First-principles data

| formula | symmetry | system | theory | remark | result | measured |
|---|---|---|---|---|---|---|
| LiCa2Mg3Au6 | Cmmm | - | MACE-MPA-0 (machine-learned potential) | - | elastic Debye temperature 187.8 K | - |
| Mg2SiO4 | P-3m1 | +1.2% uniaxial strain along [1-100] | r²SCAN | - | lowest optical phonon at the zone centre (negative if imaginary) 155.1 cm⁻¹; mean electronic relative permittivity 2.708; long-wavelength refractive index (mean over directions) 1.645 | unstrained Mg2SiO4 (forsterite): refractive index = 1.67 (at 589 nm, single value for birefringent crystal) |
| CaAg2Ge2 | I4/mmm | +2% uniaxial strain along [110] | WC | - | lowest optical phonon at the zone centre (negative if imaginary) 52.45 cm⁻¹ | - |
| Ga3AlPAs3 | Pmm2 | +3% biaxial strain in the (001) plane | r²SCAN | doubtful: two programs disagree under PBEsol | mean electronic relative permittivity 10.58; long-wavelength refractive index (mean over directions) 3.253 | - |
| AgAl4Si | I41/amd | - | r²SCAN | - | resistivity from phonons at 300 K (in the basal plane) 24.91 μΩ cm; resistivity from phonons at 300 K (along c) 23.57 μΩ cm; electron-phonon coupling constant λ 0.554; electrons' mean free path at 300 K 7.430 nm | - |
| MnNi5Sn2N2 | I4/mmm | - | WC | - | density of states within about 0.4 eV of the Fermi level 0.570 states/eV per atom; spin polarisation near the Fermi level 11.48 %; largest spin moment on one atom 2.743 μB | - |
| Co4Ni5 | I4/mmm | - | r²SCAN | - | density of states within about 0.2 eV of the Fermi level 0.995 states/eV per atom; spin polarisation near the Fermi level -72.68 %; largest spin moment on one atom 1.949 μB | - |
| ferroelectric LiNbO3 | R3c | +1% biaxial strain in the (0001) plane | r²SCAN | - | strain normal to the (0001) plane -0.554 % | - |
| AgAl2AsSe2 | I-4m2 | - | PBEsol | - | elastic constant C13 53.95 GPa; elastic constant C33 90.02 GPa; elastic constant C44 25.65 GPa; Poisson's ratio (Hill average) 0.344; longitudinal speed of sound in a polycrystal 4.536 km/s; transverse speed of sound in a polycrystal 2.213 km/s | - |
| SrZnInSi2 | Imm2 | - | r²SCAN | - | density 4.988 g/cm³; mean distance to the nearest neighbour 2.703 Å; lattice constant a 4.505 Å; lattice constant b 4.630 Å; lattice constant c 10.34 Å; mean distance from the Si site to its first shell of neighbours 2.642 Å | - |
| AgCdAsO4 | I-4 | on the lattice of AgZnAsO4 | M06 | - | calculated band gap 3.0 eV | - |
| Cu3SbS4 | P-43m | -1.2% uniaxial strain along [111] | optB88-vdW | - | volume 20 Å³ per atom | unstrained Cu3SbS4 (I-42m): volume = 19.55 Å³/atom (diffraction) |
| BiSeI | P63mc | - | HSE06+D3 | - | volume 35 Å³ per atom | BiSeI (Pnma): volume = 32.34 Å³/atom (293 K, diffraction) |
| Sc4PdAg | Cmmm | - | PBEsol | - | bulk modulus 74 GPa | - |
| GaB3Sb2As2 | Cm | - | r²SCAN | - | formation energy 0.2 eV per atom | - |
| InAlSe2 | C2/c | - | AK13 | - | hole mass (harmonic mean over directions) 0.473 m_e | - |